Computed values

PBE+D3(BJ) gives orthorhombic tridymite (SiO2) (C2221) an average volume per atom of 13 Å³/atom. In experiments on it, the volume is 15.08 Å³/atom (diffraction).
r2SCAN meta-GGA predicts that Ga3InAlN5 (Cm) has an average volume per atom of 10 Å³/atom.
PET-MAD-S 1.6 (machine-learned potential) gives monoclinic ordered W0.8Mo0.2C (Cm) (10 GPa) an average volume per atom of 10 Å³/atom.
PBEsol+U predicts that cubic BaTiO3 (biaxial ε∥ = +2%, (001) plane) has an average volume per atom of 13 Å³/atom. Experimentally, unstrained BaTiO3 (Pm-3m) has a volume of 13.61 Å³/atom (diffraction).
non-SCC DFTB (tight binding) gives 4H-SiC (P63mc) (biaxial ε∥ = +0.5%, (0001) plane) an average volume per atom of 11 Å³/atom. In the lab, unstrained SiC (R3m) shows a volume of 10.36 Å³/atom (diffraction).
GFN1-xTB (tight binding) predicts that Ge-III has an average volume per atom of 22 Å³/atom. As measured, it has a volume of 20.45 Å³/atom (diffraction).
GGA-PBE predicts that tetragonal Ta (I4/mmm) has an average volume per atom of 19 Å³/atom. When Ta (P-421m) is measured, the volume is 18.44 Å³/atom (295 K, diffraction).
GGA-PBEsol predicts that CsCl-type ZnAg has an average volume per atom of 15 Å³/atom. In the lab, ZnAg (Pm-3m) shows a volume of 15.72 Å³/atom (diffraction).
PW91 gives orthorhombic SrHgPI (Pmm2) an average volume per atom of 35 Å³/atom.
PET-OMat-S (machine-learned potential) predicts that tetragonal Fe3Co3Ga2C (P4mm) has an average volume per atom of 11 Å³/atom.
DFT-LDA gives hexagonal WSnSe4 (P-6m2) (biaxial ε∥ = +2.4%, (0001) plane) an average volume per atom of 22 Å³/atom.
PET-OMAD-S (machine-learned potential) gives monoclinic NbTi3Si3Ge (Pm) (under uniaxial strain of -1% in the [100] direction) an average volume per atom of 15 Å³/atom.
GGA-PBEsol predicts that trigonal AlVC2 (P3m1) has an average volume per atom of 10 Å³/atom.
r²SCAN+SOC gives cubic In4PN3 (P-43m) an average volume per atom of 18 Å³/atom.
MACE-MPA-0 (machine-learned potential) predicts that cubic HfOS (P213) has an average volume per atom of 15 Å³/atom.
PET-MAD-S 1.6 (machine-learned potential) predicts that β-LiPb (Pm-3m) (under uniaxial strain of -3.6% in the [110] direction) has an average volume per atom of 22 Å³/atom. When unstrained LiPb (Pm-3m) is measured, the volume is 21.84 Å³/atom (diffraction).
EAM (force field) predicts that orthorhombic Fe4CoPdNi2 (Amm2) (biaxial ε∥ = +3%, (001) plane) has an average volume per atom of 12 Å³/atom.
PBE+rVV10L gives WReS4 (P-6m2) an average volume per atom of 18 Å³/atom.
r2SCAN meta-GGA gives tetragonal BaSrCa2Ti4O12 (I4/mmm) (biaxial ε∥ = +1%, (001) plane) an average volume per atom of 12 Å³/atom.
GGA-PBE predicts that orthorhombic YAl3N4 (Cmmm) has an average volume per atom of 10 Å³/atom.
CHGNet 0.3.0 (machine-learned potential) predicts that monoclinic Ca2Mn3O8 (C2/m) has an average volume per atom of 12 Å³/atom. In experiments on it, the volume is 11.53 Å³/atom (diffraction).
GFN1-xTB (tight binding) predicts that tetragonal ordered Si0.5Ge0.25Sn0.25 (P-4m2) (biaxial ε∥ = -1.2%, (001) plane) has an average volume per atom of 25 Å³/atom.
r2SCAN meta-GGA gives orthorhombic Ag6ZnSi (Pmm2) (biaxial ε∥ = +0.75%, (001) plane) an average volume per atom of 17 Å³/atom.
GGA-PBE predicts that GeSi2C3 (P3m1) has an average volume per atom of 11 Å³/atom.